Calculated properties

With HSE06, we obtain for Sc8AsP3S4 [R-3m] a density of states within about 0.4 eV of the Fermi energy of 0.299 states/eV per atom.
Calculations on MgMnCu4Zn2 [P4/mmm] (+3% biaxial strain in the (100) plane) with LDA yield a density of states within about 0.4 eV of the Fermi energy of 0.375 states/eV per atom and a largest local magnetic moment (spin contribution) of 3.600 Bohr magnetons.
With r2SCAN, we obtain for Ag1 Au8 Sn2 [C2/m] (-1.5% axial strain in the [100] direction) a density of states within about 0.4 eV of the Fermi energy of 0.279 states/eV per atom.
With r2SCAN, we obtain for Zr4MoGa3 [I4/mcm] (at 16 GPa) a density of states within about 0.4 eV of the Fermi energy of 0.795 states/eV per atom.
Calculations on As2 La8 S3 Sb3 [C2/m] (+0.5% axial strain in the [001] direction) with HSE06 yield a density of states within about 0.4 eV of the Fermi energy of 0.301 states/eV per atom, an E_strain of 0.198 meV atom⁻¹ and a uniaxial normal stress (compression negative) of 0.425 GPa.
Calculations on Ge3 Ni5 Pt3 Si5 [Cm] (pressure: 3 GPa) with HSE06 yield a density of states within about 0.4 eV of the Fermi energy of 0.225 states/eV per atom.
With OFR2, we obtain for Li2WF6 [P312] (remark: doubtful: the average over energy may be far from the value at the Fermi level itself, and can even change the other way) a density of states within about 0.4 eV of the Fermi energy of 0.860 states/eV per atom.
With PBEsol, we obtain for ordered Sn1.25Ge0.75Pb [P3m1] a density of states within about 0.4 eV of the Fermi energy of 0.310 states/eV per atom.
Calculations on Mn3 Pd1 [P-4m2] with LDA yield a density of states within about 0.4 eV of the Fermi energy of 1.168 states/eV per atom and a largest local magnetic moment (spin contribution) of 2.686 Bohr magnetons.
Calculations on σ-Ta2Al with r2SCAN-L yield a density of states within about 0.4 eV of the Fermi energy of 0.619 states/eV per atom.
Calculations on Fe1 Pt3 [P4/mmm] with r2SCAN yield a density of states within about 0.4 eV of the Fermi energy of 0.706 states/eV per atom, a largest local magnetic moment (spin contribution) of 3.610 Bohr magnetons and a m_L (most magnetic element) of 0.039 Bohr magnetons. In the lab, Fe1 Pt3 (Pm-3m) shows an ordered moment of 3.3 μB (for Fe, neutron diffraction).
Calculations on Ge2 Ir7 Si2 [P3m1] with r2SCAN yield a density of states within about 0.4 eV of the Fermi energy of 0.512 states/eV per atom.
Calculations on Co1 Ge1 La1 [P4/nmm] (alternating spin-up and spin-down (001) planes) with PBEsol yield a density of states within about 0.4 eV of the Fermi energy of 0.776 states/eV per atom, a largest local magnetic moment (spin contribution) of 0.473 Bohr magnetons and a relative energy (reference: run with ferromagnetic initial moments) of 1.69 meV per Co atom.
Calculations on Al4 La1 Os1 [Pmma] (+1.2% (010) biaxial strain) with vdW-DF-cx yield a density of states within about 0.4 eV of the Fermi energy of 0.417 states/eV per atom.
With HSE06, we obtain for ordered Sn1.75Si0.25C [P3m1] a density of states within about 0.4 eV of the Fermi energy of 0.235 states/eV per atom.
With PBEsol, we obtain for MnNi5Cu6 [Immm] a density of states within about 0.4 eV of the Fermi energy of 1.015 states/eV per atom, a spin polarisation in the vicinity of the Fermi level of -12.16 %, a Hill shear modulus of 69.75 GPa, a Young's modulus (Voigt–Reuss–Hill average) of 186.2 GPa, a largest local magnetic moment (spin contribution) of 3.377 Bohr magnetons and a VRH Poisson's ratio of 0.335.
Calculations on Pb7Bi3O2 [I4/mmm] with LDA (remark: doubtful) yield a density of states within about 0.4 eV of the Fermi energy of 0.330 states/eV per atom.
Calculations on ScRhGa [Pnma] (on the lattice of ScRhSi) with r2SCAN+SOC yield a density of states within about 0.4 eV of the Fermi energy of 0.592 states/eV per atom.
With optB88-vdW, we obtain for Co6 Mg1 Sc1 Ti4 [I4/mmm] (pressure: 15 GPa) a density of states within about 0.4 eV of the Fermi energy of 0.882 states/eV per atom and a largest local magnetic moment (spin contribution) of 0.000 Bohr magnetons.
Calculations on Cr1 Se2 Te4 W2 [P3m1] (FM ordering) with rev-vdW-DF2 yield a density of states within about 0.4 eV of the Fermi energy of 0.428 states/eV per atom, a spin polarisation in the vicinity of the Fermi level of 28.37 % and a largest local magnetic moment (spin contribution) of 2.352 Bohr magnetons.
With PBEsol, we obtain for In4 Ni3 Pd1 Sr4 [Pm] (+2% biaxial strain parallel to (010), zero out-of-plane strain) a density of states within about 0.4 eV of the Fermi energy of 0.631 states/eV per atom and an average of the two in-plane principal stresses (tension taken as positive) of 2.243 GPa.
Calculations on Fe1 Mn3 Ti4 [I4/mmm] (-1.6% axial strain in the [001] direction) with PBEsol yield a density of states within about 0.4 eV of the Fermi energy of 1.039 states/eV per atom, an E_strain of 3.533 meV atom⁻¹ and a uniaxial normal stress (compression negative) of -5.392 GPa.
With LDA, we obtain for Cl2 O1 W1 [C2/m] a density of states within about 0.4 eV of the Fermi energy of 0.258 states/eV per atom.
Calculations on ordered HfVSi0.5Ge0.5 [Fmm2] with r2SCAN yield a density of states within about 0.4 eV of the Fermi energy of 0.519 states/eV per atom and a total energy with respect to the Cmcm-ordered phase of -2.615 meV atom⁻¹.
With rVV10, we obtain for Nb1 Re1 S8 Zr2 [Imm2] (-0.75% axial strain in the [001] direction) a density of states within about 0.4 eV of the Fermi energy of 0.320 states/eV per atom, an E_strain of 0.437 meV atom⁻¹ and a uniaxial normal stress (compression negative) of -0.912 GPa.
With LDA, we obtain for TaMoN2 [Pmm2] (Pmm2 order with 17% unlike pairs) a density of states within about 0.4 eV of the Fermi energy of 0.355 states/eV per atom.
With PBEsol, we obtain for Co2 Mn3 Ni7 [Pmmm] (under uniaxial strain of -2.25% in the [100] direction, other dimensions fixed) a density of states within about 0.4 eV of the Fermi energy of 1.282 states/eV per atom, a spin polarisation in the vicinity of the Fermi level of 22.93 %, a largest local magnetic moment (spin contribution) of 2.732 Bohr magnetons, an E_strain of 4.787 meV atom⁻¹ and a uniaxial normal stress (compression negative) of -6.752 GPa.
With PBEsol, we obtain for Nb3Ru6AlAg2 [Immm] (remark: doubtful: the average over energy may be far from the value at the Fermi level itself, and can even change the other way) a density of states within about 0.4 eV of the Fermi energy of 0.851 states/eV per atom.
Calculations on Ba3CaTa4Ir4 [I4mm] (+2.4% uniaxial strain along [100]) with r2SCAN yield a density of states within about 0.4 eV of the Fermi energy of 0.805 states/eV per atom, an E_strain of 4.975 meV atom⁻¹ and a uniaxial normal stress (compression negative) of 2.534 GPa.
Calculations on Au9 In4 [P-43m] (+3% biaxial strain parallel to (001), zero out-of-plane strain) with r2SCAN+SOC yield a density of states within about 0.4 eV of the Fermi energy of 0.250 states/eV per atom.
Calculations on P4 Ti1 [Cmmm] with r2SCAN+D3(BJ) yield a density of states within about 0.4 eV of the Fermi energy of 0.410 states/eV per atom, a Hill shear modulus of 75.89 GPa, a Young's modulus (Voigt–Reuss–Hill average) of 185.9 GPa and a VRH Poisson's ratio of 0.225.
With HSE12s, we obtain for Fe2 Hf1 Pd9 [P4/mmm] (-1% (110) biaxial strain) a density of states within about 0.4 eV of the Fermi energy of 0.298 states/eV per atom, a spin polarisation in the vicinity of the Fermi level of -18.57 % and a largest local magnetic moment (spin contribution) of 4.064 Bohr magnetons.